formula	symmetry	theory	calculated band gap [eV]	expt.
Cu3InO6SnZn	P6322	HSE06 hybrid DFT	1.82	-
F6NiSn	R-3	HSE06 hybrid DFT	5.36	-
OsRh3W2	P2/c	r2SCAN meta-GGA	0.00	-
GeHg2Te4	I-4	r²SCAN+rVV10	0.43	band gap = 0.4 eV (polycrystal, Goldsmid-Sharp estimate from the measured Seebeck maximum)